DFT results

* AgAuO2 (P21/c), temperature: 300: Boltzmann equation in the hybrid HSE06 direction-averaged lattice thermal conductivity κ_lat at 300 K from the HSE06 phonon BTE 8.85 W m⁻¹ K⁻¹, κL along the lowest-κ direction at 300 K (HSE06, BTE) 7.07 W m⁻¹ K⁻¹, ratio of κL along the most conductive direction to that along the least conductive at 300 K (Boltzmann transport, HSE06) 1.70, HSE06-BTE average phonon linewidth normalized by frequency at 300 K 1.21 %, wave-like tunneling fraction of κL at 300 K from the Boltzmann transport equation with HSE06 1.25 %
* titanium tin oxide Ti₃Sn₇O₂₀ (Cmmm): HSE06 computed direct gap Eg^dir 3.73 eV
* Ba2MgReO6 (Fm-3m): r²SCAN cell volume per atom 13.2 A^3/atom; vs measured: volume 13.21 Å³/atom (diffraction)
* Ba2OTe (P4/nmm): a model fitted to full electron-phonon transport (PBEsol, on bands fitted to HSE06's) optimal orientation-averaged n-type S²σ from a model fitted to full e-ph matrix elements 2.0 μW/(cm K²)
* La₂Ni₃Ga intermetallic (P6₃/mmc): r²SCAN (remark: the magnetic order is undecided) maximum local magnetic moment 0.30 μB, net magnetization 0.03 T, absolute spin polarisation at the Fermi level 18 %, lowest energy among non-FM spin configurations, referenced to FM 1 meV per magnetic atom
* Mg2PN3 (Cmc21): r²SCAN largest principal value of the r2SCAN BTE lattice thermal conductivity tensor at 300 K 31.35 W m⁻¹ K⁻¹
* O₈P₂SrVZn (P1̄), (011̄)-oriented surface: r²SCAN+U surface energy σ 0.60 J/m2
* MgGeAs2 (I-42d): Boltzmann equation in r²SCAN off-diagonal share of the lattice thermal conductivity at 300 K from r2SCAN Boltzmann transport 0.97 %, max/min LTC anisotropy at 300 K (DFT-r2SCAN + BTE) 1.12, lowest directional κL at 300 K (r2SCAN, phonon BTE) 15.24 W m⁻¹ K⁻¹, average frequency-normalised phonon broadening at 300 K at the r2SCAN level 0.6 %, average κL (r2SCAN, 300 K) 15.85 W m⁻¹ K⁻¹